Crystal, Symmetry, System, Method, Remark, Result, measured
barium iridium oxide Ba2IrO4, "P4/mmm, No. 123", -, LDA, "not the ground state; doubtful: the moment doesn't fit the electron count, so bands are partly filled on this k-mesh", largest spin moment on one atom 1.450 μB, "Ba2IrO4 (I4/mmm): ordered moment = 0.34 μB (for Ir, muon spin rotation)"
ZrPbO4, I41md, "(110) surface, 4.9 Å film", r2SCAN, -, electron affinity 6.28 eV, -
Ti-Rh-Ga compound TiRh5Ga4, "P4/mmm, No. 123", "(110) facet, 6.2 Å slab", PBEsol, -, density of states within about 0.2 eV of the Fermi level 0.625 states/eV per atom, -
Ir-Rh-Zn-Al compound IrRhZnAl, "F-43m, No. 216", "(110) facet, 8.4 Å slab", optB88-vdW, -, surface energy 2.10 J/m², -
GaAl3P2As2, P-4m2, "neutral Al-on-As antisite, 32-atom cell", PBEsol, "doubtful: the moment doesn't fit the electron count, so bands are partly filled on this k-mesh", net spin moment of the cell 0.575 μB; largest spin moment on one atom 0.048 μB, -
magnesium zinc mercury fluoride Mg4Zn3HgF8, "R-3m, No. 166", -, r2SCAN, -, energy of formation -2.59 eV per atom, -
W2TiVO8, Pmm2, "neutral V interstitial, 24-atom cell", r2SCAN, doubtful, density of states within about 0.4 eV of the Fermi level 0.406 states/eV per atom; spin polarisation near the Fermi level 18.59 %; net spin moment of the cell 8.152 μB, -
layered hexagonal MgMoN2, -, "substitutional In impurity at the Mo site, site fraction 1/8", r2SCAN, -, lattice constant a 2.950 Å; lattice constant c 10.50 Å; mean distance from the doped site to its 6 nearest neighbours 2.218 Å; change in volume per atom 2.594 %, -
W-Ru-Al compound WRu3Al2, "P4/mmm, No. 123", "(110) facet, 8.5 Å slab", PBEsol, -, calculated band gap 0.00 eV, -
Ir-Ni-Cu-Al compound Ir2NiCu2Al5, "Amm2, No. 38", "(010) facet, 4.2 Å slab", PBEsol, -, density of states within about 0.2 eV of the Fermi level 0.480 states/eV per atom, -
HfPt4Se9Te, P3m1, "neutral Se vacancy (site 1 of 9), 45-atom cell", r2SCAN+D3(BJ)-ATM, -, density of states within about 0.4 eV of the Fermi level 0.216 states/eV per atom, -
As3 Ga3 In1 P1, "P1, No. 1", "(010) facet, 8.1 Å slab", HSEsol, -, electron affinity 3.80 eV, -